DFT results

| Crystal | Symmetry | Case | measured | Functional | Remark | Result |
|---|---|---|---|---|---|---|
| monoclinic Zn2BPS6 | C2 | - | - | HSEsol | - | mean atomic volume 19 Å3/atom |
| CsTaB2O6 | Cc | gap: HSE06, wavelength: 589, thickness: 500 | - | an independent-particle absorption spectrum (r2SCAN+rVV10, shifted to HSE06's gap) | - | V_d 37.3 |
| B-type Dy2O3 | - | compare: structure | Dy2O3 (Ia-3): band gap = 4.9 eV (optical edge) | RPBE | 4f levels left out | electronic band gap from the Hammer–Hansen–Nørskov (RPBE) functional 4.06 eV |
| cubic PaIr2 | Fd-3m | - | - | DFT (r2SCAN) | - | computed VBM–CBM gap 0.0 eV |
| tetragonal NaV2HS2 | P4/mmm | - | - | r2SCAN+rVV10 | - | enthalpy of formation -1.0 eV/atom |
| tetragonal Na6AgCl8 | I4/mmm | - | - | DFT (r2SCAN) | - | ρ 2.52 g/cm^3; atomisation energy per atom 3.09 eV/atom |
| Mg2ZnS3 | P-3m1 | - | - | r2SCAN+rVV10 | - | mean atomic volume 17 Å3/atom |
| monoclinic Sc2InCl5F2 | C2/m | - | - | r2SCAN+rVV10 | - | ρ 3.08 g/cm^3; atomisation energy per atom 4.61 eV/atom |
| rhombohedral TiNbN2 | R-3m | - | - | DFT (r2SCAN) | - | mean atomic volume 10 Å3/atom |
| tetragonal MgPd3HgIn | P4mm | - | - | DFT (r2SCAN) | - | mean atomic volume 17 Å3/atom |
| Mn3Co2RhAs3 | Amm2 | - | - | DFT (r2SCAN) | - | enthalpy of formation -0.4 eV/atom |
| orthorhombic Ti8NbN | Cmcm | - | - | DFT (r2SCAN) | - | ρ 5.07 g/cm^3; atomisation energy per atom 5.27 eV/atom; electronic DOS g(E_F) 0.743 per eV per atom |
| hexagonal Na2CuBe3P3 | P63/mmc | - | - | r2SCAN+rVV10 | - | computed VBM–CBM gap 1.1 eV |
| tetragonal YScCu4Si4 | P4/mmm | - | - | DFT (PBE) | - | ρ 5.42 g/cm^3; formation energy ΔE_cp relative to the most competing phases 7 meV/atom; atomisation energy per atom 4.61 eV/atom; electronic DOS g(E_F) 0.23 per eV per atom |
| Heusler Rh2CuSn | Fm-3m | - | - | DFT (PBE) | - | magnetic moment 0.0 μ_B/atom |
| rhombohedral HfTa3O6 | R-3 | - | - | DFT (PBE) | - | magnetic moment 0.0 μ_B/atom |